We ran r2SCAN+rVV10 on L-antimony(III) oxide fluoride and found that its computed band gap is 3.53 eV. We ran HSE06 on MnGe₂I₆ in P3̄1m, No. 162 and found that its computed band gap is 2.97 eV. When ZnAgB₄C₁₆N₁₆ in C2/m, No. 12 is calculated with HSE06, the computed band gap is 3.04 eV. When potassium octafluororhenate(VI) in Pnma, No. 62 is calculated with HSE06, the computed band gap is 3.24 eV. When ilmenite magnesium metastannate is calculated with DD-r2SCANH with spin-orbit coupling, the computed band gap is 5.99 eV. In the lab, MgSnO3 (phase not stated) shows an optical gap of 3.38 eV (film, direct allowed, spray-deposited from 1:1 Mg:Sn solution, annealed at 500 C, Tauc plot). We ran r2SCAN+rVV10 on InEr₂Se in Cmcm, No. 63 (remark: 4f levels left out) and found that its computed band gap is 0.00 eV. When Sn₃NiLi₂O₈ in R3̄m, No. 166 is calculated with r²SCAN, the computed band gap is 1.81 eV. When In₅La₃O₁₂ in Ia3̄d, No. 230 (no spin) is calculated with HSE06, the computed band gap is 3.71 eV. We ran r²SCAN on TaPt6Al in P4/mmm and found that its computed band gap is 0.00 eV. We ran HSE06 on Al₂PbO₅ in Cmcm, No. 63 and found that its computed band gap is 2.93 eV. When trirutile magnesium ditantalate is calculated with PBE0, the computed band gap is 5.22 eV. Experiment gives it an optical gap of 4.28 eV (at an unstated temperature, from the absorption edge in transmission, on a single crystal). When tetragonal LaVO4 in I41/amd is calculated with DD-RSH-CAM with spin-orbit coupling, the computed band gap is 6.25 eV. Experimentally, LaVO4 (monoclinic monazite, P21/c) has a band gap of 3.5 eV (powder). When Ta₃AuO₈ in P2₁/c, No. 14 is calculated with r²SCAN, the computed band gap is 1.93 eV. We ran r²SCAN on Pt18Sn12Sb24F in P1 (no spin) and found that its computed band gap is 0.00 eV. When spinel cadmium gallium oxide is calculated with G0W0 with spin-orbit coupling, the computed band gap is 3.81 eV. In the lab, it shows a band gap of 3.5 eV (powder, diffuse reflectance). When Sc₃TlN₂ in P6₃/mmc, No. 194 is calculated with r²SCAN, the computed band gap is 0.00 eV. We ran G0W0 with spin-orbit coupling on In₃LaS₆ in P2₁/m, No. 11 and found that its computed band gap is 2.02 eV. When Gd7LuMo12O48 in Cm is calculated with HSE06, the computed band gap is 5.03 eV. We ran HSE06 on BeHg₃Te₄ in I4̄2m, No. 121 and found that its computed band gap is 0.87 eV. We ran r²SCAN on AuNb₄ in R3̄m, No. 166 and found that its computed band gap is 0.00 eV. We ran HSE06 on Ba₂₄W₇O₄₈S in Fm3̄m, No. 225 and found that its computed band gap is 3.67 eV. We ran HSE06 on orthorhombic LaInO3 in Pnma and found that its computed band gap is 4.34 eV. We ran r²SCAN on NiGd₆Te₂ in P6̄2m, No. 189 and found that its computed band gap is 0.00 eV. When zuktamrurite (iron diphosphide) is calculated with r²SCAN, the computed band gap is 0.67 eV. Experimentally, FeP2 (Pnnm) has a band gap of 0.37 eV.